First-principles data

## hexagonal O₃Pr₂
HSE06 hybrid DFT results
a-axis lattice constant: 3.884 Å
lattice constant c: 6.086 Å
measured: a = 3.854, c = 6.007 Å (powder X-ray diffraction)